Simulation summary

| crystal | symmetry | measured | method | atomic volume [Å^3/atom] |
|---|---|---|---|---|
| Fe4Ni3 | P-1 | - | r2SCAN+rVV10 | 11 |
| Ag₂MgS₄Sn | I-42m | - | HSE06 | 24 |
| Ag2MoO4 | P-1 | Ag2MoO4 (Fd-3m): volume = 14.45 Å³/atom (298 K, diffraction) | r2SCAN | 14 |
| O₈W₂Zr | C2/c | O8W2Zr (P213): volume = 17.44 Å³/atom (diffraction) | r2SCAN | 13 |